Calculated properties

Formula  Space group  Theory  c33 [GPa]  c44 [GPa]  c66 [GPa]  experiment
hexagonal Ti5Si3  -  r2SCANh  306  110  97.1  C33 = 268 GPa (hexagonal Ti5Si3, 298 K), C44 = 93 GPa (hexagonal Ti5Si3, 298 K), C66 = 89.3 GPa (single crystal, rectangular parallelepiped resonance)
dolomite CaMgC2O6  -  DFT-r2SCAN  116  42.3  70.3  C33 = 115 GPa (Brillouin scattering), C44 = 39.1 GPa (Brillouin scattering)
cubic Pb  Fm-3m  BEEF-vdW  43.8  16.8  16.8  C44 = 14.4 GPa (single crystal, 293 K, adiabatic, vibrating rod resonance)
B2 CdTm  -  r2SCAN+D3  92.3  54.4  54.4  -
beta-GaS  P63/mmc  MS2  1.6  1.7  41.8  C33 = 36 GPa, C44 = 9.96 GPa, C66 = 44.3 GPa (Brillouin scattering by Polian et al.)
galena (PbS)  Fm-3m  r2SCAN+rVV10  149  20.1  20.1  C44 = 25 GPa (galena, single crystal, 298 K)
cubic perovskite PbCsCl3  -  MS2  57.4  5.4  5.4  C44 = 5.04 GPa (by ultrasound)
cubic NbKO3  Pm-3m  DFT-PBE  380  92.9  92.9  C44 = 90 GPa (cubic, high-temperature cubic phase)